First-principles data

## La3Mg2Sb3O14 (R-3m)
r²SCAN results
magnetic moment: 0.00 μ_B/atom

## TlI (#63)
r2SCAN+rVV10 results
volume: 38.2 Å3/atom
experiment: volume 38.86 Å³/atom (diffraction)